Computed values

| compound | space group | method | volume [Å3/atom] | experiment |
|---|---|---|---|---|
| cubic yttrium fluoride | Pm-3m | BLYP | 21 | YF3 (Pnma): volume 11.96 Å³/atom (diffraction) |